GGA-PBEsol run on Cu3Au-type Pt3Zn finished: density of states within about 0.2 eV of the Fermi energy = 0.847 states/eV per atom, average Fermi velocity = 4.493 10⁵ m/s, VRH shear modulus G = 82.20 GPa, isotropic Young's modulus in the Voigt–Reuss–Hill (VRH) scheme = 221.9 GPa, single-crystal elastic constant C11 = 315.3 GPa, single-crystal elastic constant C12 = 210.9 GPa
GGA-PBEsol run on tetragonal AgZn (space group P4/mmm), optimized from a Cmmm geometry finished: theoretical density = 9.487 g/cm3, average nearest-neighbor distance = 2.703 angstrom, lattice parameter a = 3.048 angstrom, cell length c = 3.265 angstrom, shortest interatomic distance involving Ag = 2.703 angstrom
HSE06 hybrid DFT run on HfPtSeSTe2, 2D sheet (remark: doubtful: the step to a band edge, which was taken from another method's bands, may not hold here) finished: work function φ = 4.47 eV
SevenNet-l3i5 (machine-learned potential) run on rhombohedral Li4In2PbSn (space group R-3m) finished: mean atomic volume = 20.7 Å³ per atom
r2SCAN+D3(BJ) run on trigonal VSnS2Se2 (space group P3m1), under biaxial strain of -0.8% in the (0001) plane finished: strain along the (0001) plane normal = 0.558 %
MACE-MPA-0 (machine-learned potential) run on Hf2VRh (space group P4/mmm) finished: E_form = -0.44 eV per atom
HSE03 run on orthorhombic VNbO4 (space group Cmmm), spins antiparallel between neighbouring (110) planes finished: net spin moment = 0.00 μB per atom
GGA-PBE run on TiWS3Se (space group P3m1) (remark: doubtful) finished: density of states within about 0.2 eV of the Fermi energy = 0.254 states/eV per atom
r2SCAN meta-GGA run on altaite (PbTe) finished: mean atomic volume = 34.7 Å³ per atom [lab value: volume = 33.61 Å³/atom (298 K, diffraction)]
GGA-PBE run on NaCl-type GaAs finished: E_form = -0.03 eV per atom [lab value: GaAs (zincblende, F-43m): formation enthalpy = -74 kJ/mol]
DFT-LDA run on Nb3Co3Ge2Si (space group P-62m) finished: density of states within about 0.2 eV of the Fermi energy = 0.937 states/eV per atom, spin polarization near the Fermi level = -4.19 %, largest local magnetic moment (spin contribution) = 0.158 μB
PET-OMAD-S (machine-learned potential) run on ScTe (space group Fm-3m) finished: mean atomic volume = 24.3 Å³ per atom [lab value: ScTe (P63/mmc): volume = 24.71 Å³/atom (293 K, diffraction)]
GGA-PBE run on rhombohedral MgAl (space group R-3m), in the InAl lattice (remark: doubtful: the k-mesh, or the interpolation on it, may be too coarse) finished: density of states within about 0.2 eV of the Fermi energy = 0.433 states/eV per atom, average Fermi velocity = 11.65 10⁵ m/s
MACE-MPA-0 (machine-learned potential) run on monoclinic Sr2RuNbO6 (space group C2/m) finished: VRH shear modulus G = 46.73 GPa, isotropic Young's modulus in the Voigt–Reuss–Hill (VRH) scheme = 127.2 GPa, Poisson's ratio (Voigt–Reuss–Hill average) = 0.361, polycrystalline longitudinal elastic wave velocity v_l = 6.032 km s⁻¹, shear sound speed (polycrystalline) = 2.811 km s⁻¹, θ_D from elastic constants = 400.2 K
GGA-PBE run on wurtzite ZnS (space group P6_3mc) finished: calculated band-gap energy = 2.07 eV [lab value: band gap = 3.91 eV (2H, 2 K, gap at Gamma)]
HSE06@PBE run on WMoSe3Te, sheet, +0.75% uniaxial strain along a shortest lattice vector finished: calculated E_g^dir = 1.882 eV